crystal & space group & case & expt. & theory & remark & result \\
\hline
AgTi2 & Cmcm & - & - & EAM (force field) & doubtful: it relaxed to a cell whose proportions differ from the given one's by over 8% & volume 18 Å³ per atom \\
GaV4C2As & P-6m2 & - & - & r²SCAN & - & density of states within about 0.2 eV of the Fermi level 0.531 states/eV per atom; shear modulus (Hill average) 127.5 GPa; Young's modulus (Hill average) 314.4 GPa; elastic constant C11 338.0 GPa; elastic constant C12 96.70 GPa; elastic constant C13 143.9 GPa \\
L10 RhV & - & - & - & RPA@r2SCAN & - & formation energy -0.4 eV per atom \\
AsGaO2S & P4mm & - & - & MS1 & - & electron effective mass 0.26 electron masses \\
MgPb4SSe4 & I4/m & at 6 GPa & - & r²SCAN & - & calculated band gap 0.9 eV \\
Ga2V6C & I4/mmm & -0.75% biaxial strain in the (100) plane & - & r²SCAN & - & volume 13 Å³ per atom \\
chalcopyrite magnesium silicon phosphide & I-42d & +0.5% uniaxial strain along [100] & unstrained MgSiP2 (chalcopyrite, I-42d): band gap = 2.03 eV (298 K, pseudodirect, E perpendicular to c, photoconductivity) & r²SCAN & - & calculated band gap 1.6 eV \\
WCo2Cu & I4/mmm & - & - & PBEsol & - & density of states within about 0.2 eV of the Fermi level 0.551 states/eV per atom; mean Fermi velocity 3.900 10⁵ m/s; shear modulus (Hill average) 118.5 GPa; Young's modulus (Hill average) 311.5 GPa; elastic constant C11 366.7 GPa; elastic constant C12 223.7 GPa \\
γ-nickel & - & -1.5% uniaxial strain along [111] & unstrained Ni (Fm-3m): volume = 10.94 Å³/atom (293 K, diffraction) & PBEsol & - & volume 10 Å³ per atom \\
Ni7Ta2 & C2/m & - & - & EAM (force field) & - & volume 12 Å³ per atom \\
AlZnNi4Ti2 & P-3m1 & on the lattice of Hf2Ni4ZnAl & - & WC & - & density of states within about 0.2 eV of the Fermi level 0.829 states/eV per atom \\
Ti6NbAl5 & Cmmm & +2.4% biaxial strain in the (010) plane & - & PET-OMAD-S (machine-learned potential) & - & energy relative to the unstrained cell 12.30 meV/atom; mean in-plane stress, positive in tension 4.875 GPa \\
SnAg2CaS4 & I222 & - & - & MGGAC & - & electron effective mass 0.34 electron masses \\
Zn3CdSn2O6 & P4mm & - & - & HSE06 & - & calculated smallest direct gap 2.109 eV \\
BeAs2 & C2/c & +0.8% biaxial strain in the (001) plane & - & PBEsol & doubtful: the gap is so narrow that the bands may be inverted & hole mass (harmonic mean over directions) 0.142 m_e \\
La2Rh3Ag & R-3m & - & - & vdW-DF3-opt1 & - & formation energy -0.5 eV per atom \\
C10H4N2S2 & P21/c & +3% biaxial strain in the (010) plane, other dimensions held & - & rVV10 & - & hole mass (harmonic mean over directions) 2.922 m_e \\
Kr (krypton) & Im-3m & - & - & r2SCAN+D4 & - & volume 47 Å³ per atom \\
Au2CuSb & P4/mmm & - & - & PET-MAD-S 1.6 (machine-learned potential) & - & volume 18 Å³ per atom \\
Ni3Au2AgPb2 & Amm2 & - & - & PET-OMat-S (machine-learned potential) & - & bulk modulus 64 GPa \\
ZrSnS2Se2 & - & 2D slab, on the lattice of SnGeS2Se2 & - & LDA & doubtful & work function 6.0 eV \\
hexagonal Mn3Sn & P63/mmc & at 2 GPa & Mn3Sn (hexagonal, AB-stacked breathing kagome, P63/mmc) at ambient pressure: ordered moment = 3 μB (for Mn, neutron diffraction) & MS2 & - & density of states within about 0.2 eV of the Fermi level 0.792 states/eV per atom; spin polarisation near the Fermi level -38.54 %; largest spin moment on one atom 3.494 μB \\
Ga4SnSe8 & R3m & - & - & PET-MAD-S 1.6 (machine-learned potential) & - & lowest optical phonon at the zone centre (negative if imaginary) 29.67 cm⁻¹ \\
AuFe & R-3m & - & - & PBEsol & doubtful & mean Fermi velocity 3.764 10⁵ m/s \\
CdB2O4 (cadmium metaborate) & I4/m & -3.6% uniaxial strain along [001], other dimensions held & - & GW (G₀W₀@r2SCAN) & - & calculated band gap 4.9 eV \\
NbRu5PtAl5 & I-4m2 & - & - & PBEsol & - & volume 14 Å³ per atom \\
Ru7Co & R-3m & - & - & PBEsol+SOC & - & density of states within about 0.2 eV of the Fermi level 1.428 states/eV per atom; largest spin moment on one atom 1.292 μB; largest orbital moment on one atom, in size 0.081 μB \\
Co2AlNb & Amm2 & - & - & PET-OMat-S (machine-learned potential) & - & lowest optical phonon at the zone centre (negative if imaginary) 83.04 cm⁻¹ \\
PtGe2 (platinum digermanide) & Pnnm & - & band gap = 0 eV (metallic, no gap) & r²SCAN & - & calculated band gap 0.0 eV \\
Ni15Pt & P-6m2 & - & - & PBEsol+SOC & - & density of states within about 0.4 eV of the Fermi level 1.702 states/eV per atom; largest spin moment on one atom 0.650 μB; largest orbital moment on one atom, in size 0.063 μB \\
La4Pd3Rh & P-1 & -1% biaxial strain in the (001) plane & - & MACE-MPA-0 (machine-learned potential) & - & volume 25 Å³ per atom \\
NbTiCr2N4 & Cm & - & - & PBEsol+DMFT & - & calculated band gap 0.0 eV \\